First-principles data

| formula | symmetry | case | experiment | method | remark | result |
|---|---|---|---|---|---|---|
| SnGa4Sb2Te | Fmm2, orthorhombic | +2.4% biaxial strain in (001), no Poisson relaxation | - | Hartree-Fock | - | energy relative to the unstrained cell 12.87 meV/atom; mean in-plane stress, positive in tension 2.609 GPa |
| NiRu2Hf3 | I4/mmm, tetragonal | ordering with I4/mmm symmetry, 67% of pairs unlike | - | MS0 | - | density of states within about 0.4 eV of the Fermi level 0.606 states/eV per atom |
| GaBP2 | P-4m2, tetragonal | lattice parameters set to GaBAs2 values | - | optB88-vdW | - | bulk modulus 50 GPa |
| CuCaO2 | P21/m, monoclinic | at 6 gigapascals | CuCaO2 (P4/mmm) at ambient pressure: band gap 1.5 eV | PBEsol+DMFT | - | calculated band gap 2.25 eV |
| FePt | R-3m | - | FePt (P4/mmm): ordered moment 2.8 μB (for Fe) | r²SCAN | - | density of states within about 0.2 eV of the Fermi level 0.797 states/eV per atom; mean Fermi velocity 4.535 10⁵ m/s; spin polarisation near the Fermi level -59.83 %; largest spin moment on one atom 3.140 μB; energy relative to the P4/mmm structure 148.3 meV/atom |
| C4H16B5NO11 | P1 | -1.5% biaxial strain in the (001) plane | - | HSE06+D3 | - | lattice constant a 8.763 Å; lattice constant b 9.226 Å; lattice constant c 9.809 Å; density 1.532 g/cm³; mean distance to the nearest neighbour 1.150 Å; shortest distance from B to its first shell of neighbours 1.349 Å |
| Al2PdCo2IrMn2 | Pmmm, orthorhombic | - | - | PBEsol | - | density 9.552 g/cm³; mean distance to the nearest neighbour 2.531 Å |
| V2Ta5 | I4/mmm, tetragonal | - | - | r²SCAN | - | density 14.20 g/cm³; mean distance to the nearest neighbour 2.768 Å; lattice constant a 3.230 Å; lattice constant c 22.57 Å; mean distance from the V site to its 8 nearest neighbours 2.706 Å |
| In2O | P-3m1 | - | - | SCAN+rVV10 | - | density of states within about 0.2 eV of the Fermi level 0.180 states/eV per atom; mean Fermi velocity 7.030 10⁵ m/s |
| NiPd2CuSn4 | C2/m | +2.4% uniaxial strain along [001] | - | r²SCAN | - | density of states within about 0.2 eV of the Fermi level 0.452 states/eV per atom; energy relative to the unstrained cell 2.181 meV/atom; uniaxial stress, positive in tension 1.472 GPa |
| MgScNO | Pbcm | at 6 GPa | - | HSE06 | - | lattice constant a 7.251 Å; lattice constant b 6.021 Å; lattice constant c 4.345 Å; density 3.476 g/cm³; mean distance to the nearest neighbour 2.023 Å; shortest distance from N to its first shell of neighbours 2.060 Å |
| CdAgY2 | P4/mmm, tetragonal | biaxial ε_∥ = +2.4%, (001) plane | - | HSE06 | - | density of states within about 0.2 eV of the Fermi level 0.529 states/eV per atom; mean Fermi velocity 6.159 10⁵ m/s |
| NbFe2Co8 | C2/m | +5.4% shear strain between [010] and [100] | - | PBEsol | - | mean distance to the nearest neighbour 2.383 Å; shortest distance from Fe to its first shell of neighbours 2.369 Å; longest distance from Fe to its first shell of neighbours 2.579 Å |
| H3Se2 | P1 | - | - | PET-OMat-S+D3(BJ) (machine-learned potential) | - | volume 16.6 Å³/atom |
| RuAlMo4N2 | P-6m2, hexagonal | ε_[11-20] = -1%, uniaxial | - | r²SCAN | - | density of states within about 0.2 eV of the Fermi level 0.607 states/eV per atom; energy relative to the unstrained cell 0.593 meV/atom; uniaxial stress, positive in tension -1.980 GPa |
| Al12Ru3Fe | Amm2, orthorhombic | - | - | r²SCAN | - | longest distance from Al to its first shell of neighbours 2.568 Å |
| Ag2BiAlSe4 | C2/m | - | - | r²SCAN | - | volume 22.4 Å³/atom |
| Cu2ZnGeS4 | Ama2 | - | Cu2ZnGeS4 (Pmn21): smallest direct gap 2.38 eV (300 K, electrolyte electroreflectance) | PBEsol | - | calculated smallest direct gap 0.345 eV |
| GaRh6Mo | P4/mmm, tetragonal | - | - | HSE06 | - | density of states within about 0.2 eV of the Fermi level 0.403 states/eV per atom; shear modulus (Hill average) 149.8 GPa; Young's modulus (Hill average) 380.7 GPa; elastic constant C11 497.7 GPa; elastic constant C12 121.0 GPa; elastic constant C13 202.7 GPa |
| ZnSe (zinc monoselenide) | P63mc, hexagonal | ε_[11-20] = -2.4%, uniaxial | - | PET-MAD-S 1.6+D3(BJ) (machine-learned potential) | - | energy relative to the unstrained cell 3.531 meV/atom; uniaxial stress, positive in tension -2.107 GPa |
| TaRb3Te4 | I-43m, cubic | - | - | r²SCAN | - | elastic constant C11 26.48 GPa; elastic constant C12 4.36 GPa; elastic constant C44 -2.67 GPa |
| PdTi2Sb3 | P-4m2, tetragonal | - | - | PBEsol | - | elastic constant C33 168.7 GPa; elastic constant C44 27.83 GPa; Poisson's ratio (Hill average) 0.355; longitudinal speed of sound in a polycrystal 4.509 km/s; transverse speed of sound in a polycrystal 2.137 km/s; elastic Debye temperature 265.0 K |
| Pt3Ta | Pmmn, orthorhombic | lattice parameters set to TaAu3 values | - | HSE06 | - | elastic Debye temperature 219.5 K |
| Bi4SSe5 | C2/m, monoclinic | - | - | r²SCAN | doubtful | hole mass (harmonic mean over directions) 0.610 m_e |
| SnZrLi8O8 | Amm2, orthorhombic | - | - | r²SCAN | - | volume 10.5 Å³/atom |
| InScPo2 | P-3m1, trigonal | - | - | PET-MAD-S 1.6 (machine-learned potential) | without LO-TO splitting | top optical phonon 208 cm-1 |
| L10 AuCu | P4/mmm | +1.6% uniaxial strain along [110], other dimensions held | - | TPSS | - | density of states within about 0.2 eV of the Fermi level 0.305 states/eV per atom; energy relative to the unstrained cell 1.237 meV/atom; uniaxial stress, positive in tension 3.206 GPa |
| CaIn2BaCl6 | R3 | on the lattice of CaIn2PbCl6 | - | AM05 | - | mean electron mass 1.03 m_e |
| SiO2 (silicon(IV) oxide) | I4/m, tetragonal | - | SiO2 (phase not stated): band gap 9.0 eV (300 K) | r²SCAN | - | calculated band gap 7.35 eV |
| C6FCl2N3O6 | C2, monoclinic | at 1.5 gigapascals | - | rVV10 | - | volume 13.1 Å³/atom |
| monoclinic aluminum orthoniobate | - | ε_[010] = -1.6%, uniaxial | AlNbO4 (C2/m): a = 12.156, b = 3.735, c = 6.489 Å (X-ray powder diffraction, on the paper's own axes) | r²SCAN | - | lattice constant a 12.21 Å; lattice constant b 3.704 Å; lattice constant c 6.503 Å; density 4.366 g/cm³; mean distance to the nearest neighbour 1.854 Å; shortest distance from Al to its first shell of neighbours 1.841 Å |
| layered perovskite Ti2Ca3O7 | - | at 20 gigapascals | Ti2Ca3O7 (Cmc21) at ambient pressure: band gap 3.94 eV (single crystal, 300 K, optical absorption) | HSE06 | - | calculated band gap 4.25 eV |